DFT results

| compound | symmetry | system | method | result | expt. |
|---|---|---|---|---|---|
| Hf1 O3 Se5 Ta3 | Pmm2, no. 25 | - | SevenNet-l3i5 (machine-learned potential) | average volume per atom 20.2 Å³ per atom | - |
| Mn1 O1 S1 Zn1 | P3m1, no. 156 | -1.5% uniaxial strain parallel to [0001] | PBE | magnetic moment per atom 1.25 μ_B/atom | - |
| Ti2SSe3 | - | sheet, on the lattice of Sn2SSe3 | r2SCAN+rVV10 | ionization potential (IP) 6.34 eV | - |
| La4 N2 O3 | P-6m2, no. 187 | - | SevenNet-0 (machine-learned potential) | average volume per atom 18.4 Å³ per atom | - |
| Mo4S3Se4Te | Pm | - | AM05 | calculated min. direct gap 1.082 eV | - |
| TiSiO4 | F-43m | - | WC | calculated min. direct gap 4.149 eV | - |
| 3R-WS2 | R3m | -1.5% biaxial strain in the (0001) plane | LDA | energy difference ΔE with respect to the unstrained lattice 7.685 meV atom⁻¹; average in-plane normal stress (+ tensile, − compressive) -4.977 GPa | - |
| Fe2 Ni1 | P-3m1, no. 164 | biaxially strained by -3.6% in the (0001) plane | WC | D(E) averaged from about 0.2 eV below to about 0.2 eV above EF 1.319 states/eV per atom; avg. Fermi velocity vF 2.698 10⁵ m/s; spin polarisation near the Fermi level -39.74 %; maximum atom-resolved spin moment 2.400 μB | - |
| C1 N4 Ti4 V1 | Immm, no. 71 | biaxially strained by -1.6% in the (001) plane | r2SCAN | average volume per atom 9.2 Å³ per atom | - |
| simple cubic Sn | - | - | revTPSS | average volume per atom 27.9 Å³ per atom | Sn (I41/amd): volume 27.05 Å³/atom (diffraction) |
| Ag1 C2 Sc1 | P4/nmm, no. 129 | P = 2 GPa | PBE | average volume per atom 12.8 Å³ per atom | - |
| Pt2 Rh1 | P-3m1, no. 164 | - | r2SCAN | D(E) averaged from about 0.2 eV below to about 0.2 eV above EF 1.835 states/eV per atom; avg. Fermi velocity vF 3.610 10⁵ m/s | - |
| S1 Si1 Zr1 | P4/nmm, no. 129 | - | PBE | lowest zone-center optical phonon frequency (negative if imaginary) 129.9 1/cm | - |
| Al2 B1 Ga1 N4 | P3m1, no. 156 | - | SCAN | effective mass of electrons 0.31 m₀ | - |
| Hf1 O6 Ru1 Sr2 | C2/m, no. 12 | biaxially strained by +0.5% in the (100) plane | PBEsol | longest O bond length in the first coordination shell 2.054 Å; ε⊥ (normal to the (100) plane) -0.248 % | - |
| ordered PdSe1.5S0.5 | P2_1, no. 4 | under uniaxial strain of +1% in the [010] direction, other dimensions fixed | rev-vdW-DF2 | energy difference ΔE with respect to the unstrained lattice 1.093 meV atom⁻¹; uniaxial stress σ (positive in tension) 1.741 GPa | - |
| ordered Ta0.25Nb0.75O2 | P2/m, no. 10 | - | PBE+D3(BJ) | calculated density 6.696 g/cm³; avg. NN distance rNN 2.040 Å; unit cell dimension a 5.451 Å; b-axis length 2.979 Å; c lattice constant 9.208 Å; conventional unit-cell parameter β 102.9 deg | - |
| Al1 Ga1 In1 Sb3 | P3m1, no. 156 | - | r2SCAN | calculated min. direct gap 0.213 eV | - |
| Fe1 Se4 Ta1 | P-6m2, no. 187 | opposite spins on successive (10-10) layers | rVV10 | average volume per atom 21.4 Å³ per atom | - |
| RuCoNi | I4mm | - | PBEsol | D(E) averaged from about 0.2 eV below to about 0.2 eV above EF 1.401 states/eV per atom; avg. Fermi velocity vF 3.015 10⁵ m/s; spin polarisation near the Fermi level -7.18 %; Drude plasma energy ħω_p averaged over directions 6.058 eV; in-plane Drude plasma frequency 6.500 eV; c-axis unscreened plasma energy 5.061 eV | - |
| HfSSe | - | sheet, +0.75% biaxial strain in its plane | LDA | effective mass of electrons 0.35 m₀ | - |
| Si7C | P-43m | +0.8% biaxial strain in the (111) plane | PET-OMat-S (machine-learned potential) | average volume per atom 17.7 Å³ per atom | - |
| Al1 B3 N4 | Pmm2, no. 25 | - | PBE+D3(BJ) | calculated min. direct gap 2.747 eV | - |
| ordered SnS0.75Se1.25 | Cm, no. 8 | Cm-type order, 50% pairs of dissimilar atoms | PBE+D3(BJ) | calculated density 5.458 g/cm³; avg. NN distance rNN 2.651 Å; unit cell dimension a 24.65 Å; b-axis length 3.779 Å; c lattice constant 6.531 Å; conventional unit-cell parameter β 105.0 deg | - |
| F4 Pb1 Sr1 | R-3m, no. 166 | - | PBEsol | effective mass of electrons 0.61 m₀ | - |
| ordered Si0.5Ge0.5 | Imm2, no. 44 | biaxially strained by -1% in the (001) plane | B3PW91 | calculated energy band gap 1.11 eV | Si0.5Ge0.5 (alloy, amorphous): optical gap 1.45 eV (film, hydrogenated a-Si,Ge:H, about 50 at.% Ge, glow discharge, Tauc plot) |
| PbBi2Te4 | I-4m2 | at 6 GPa | PBE | average volume per atom 32.6 Å³ per atom | - |
| HfTi3N4 | Cmmm | - | SCAN | calculated energy band gap 0.00 eV | - |
| hcp Zr | - | - | PBEsol | calculated density 6.741 g/cm³; avg. NN distance rNN 3.146 Å; unit cell dimension a 3.189 Å; c lattice constant 5.102 Å; average Zr-site bond length (12 nearest neighbors) 3.168 Å | density 6.5 g/cm³ (α, hcp, 298 K), a = 3.23, c = 5.14 Å (α) |
| InN | F-43m | +2% uniaxial strain along [111] | GFN1-xTB (tight binding) | energy difference ΔE with respect to the unstrained lattice 1.857 meV atom⁻¹; uniaxial stress σ (positive in tension) 1.858 GPa | - |
| Ge2 Sb2 Te5 | Cm, no. 8 | biaxially strained by -2% in the (001) plane | MACE-MPA-0 (machine-learned potential) | average volume per atom 31.7 Å³ per atom | - |
| C3 Mo1 Nb1 W1 | P3m1, no. 156 | - | r2SCAN | enthalpy of formation -0.13 eV/atom | - |